Computed values

Task: estimate the r2SCAN meta-GGA result for ZnHg3S2Te2 [P3m1] ((0001) plane strained biaxially by +2.4%, remaining dimensions unchanged).
Answer: strain-induced change in total energy 10.44 meV per atom and mean in-plane normal stress in the tension-positive convention 2.321 GPa

Q: What does GGA-PBEsol give for Fe2Ir7 [P-31m] (remark: not the ground state)?
A: The density of states N(E) averaged over approximately E_F ± 0.2 eV is 1.050 states/eV per atom, the spin polarization near the Fermi level is 5.90 % and the highest spin magnetic moment among all atomic sites is 2.173 Bohr magnetons.

Q: What does r2SCAN meta-GGA give for MnMoWV [P42/mmc] (+1% [001] uniaxial strain)?
A: The calculated band gap is 0.00 eV.

Q: What does r2SCAN meta-GGA give for OsRu3Te4Se4 [C2/m] (-0.75% [100] uniaxial strain)?
A: The strain-induced change in total energy is 0.552 meV per atom and the axial stress under uniaxial loading (tensile positive) is -1.069 GPa.

Task: estimate the GGA-PBEsol result for ScF3 [P63/mmc].
Answer: average electron effective mass 3.18 m0

Task: estimate the SevenNet-0 (machine-learned potential) result for InCo2Nb2 [P4/mbm] (remark: without LO-TO splitting).
Answer: top zone-centre optical mode 260 cm-1

Q: What does SevenNet-l3i5 (machine-learned potential) give for Ti6CSe2 [C2/m] (-3.6% biaxial strain in the (001) plane)?
A: The atomic volume is 14.9 A^3/atom.

Task: estimate the r2SCAN+D3(BJ) result for C4H21NO6 [P21/m] (pressurized to 1 GPa).
Answer: average electron effective mass 0.87 m0

Task: estimate the rVV10 result for ZnNi2Hf [P4/mmm].
Answer: atomic volume 14.5 A^3/atom

Task: estimate the rVV10 result for Si2HCl5 [P21/c].
Answer: atomic volume 25.4 A^3/atom

Q: What does vdW-DF3-opt2 give for SnZnY [P63/mmc] (under biaxial strain of -0.5% in the (0001) plane)?
A: The density of states N(E) averaged over approximately E_F ± 0.2 eV is 0.506 states/eV per atom.

Task: estimate the GGA-PBEsol result for ZrTe3Se [Ama2].
Answer: heat of formation -0.64 eV per atom

Experimentally, unstrained Pd3Ta (I4/mmm) has a volume of 15.01 Å³/atom (diffraction).
Q: What does EAM (force field) give for D022 Pd3Ta [I4/mmm] (+1.6% [100] uniaxial strain)?
A: The atomic volume is 15.7 A^3/atom.

Q: What does r2SCAN meta-GGA give for Cd3Sn2SeTe4 [Imm2]?
A: The atomic volume is 28.7 A^3/atom.

Task: estimate the GGA-PBEsol result for GeTa2Se4 [C2/m].
Answer: heat of formation -0.61 eV per atom

Q: What does PET-OMAD-S (machine-learned potential) give for AgCsC2 [P42/mmc]?
A: The atomic volume is 29.4 A^3/atom.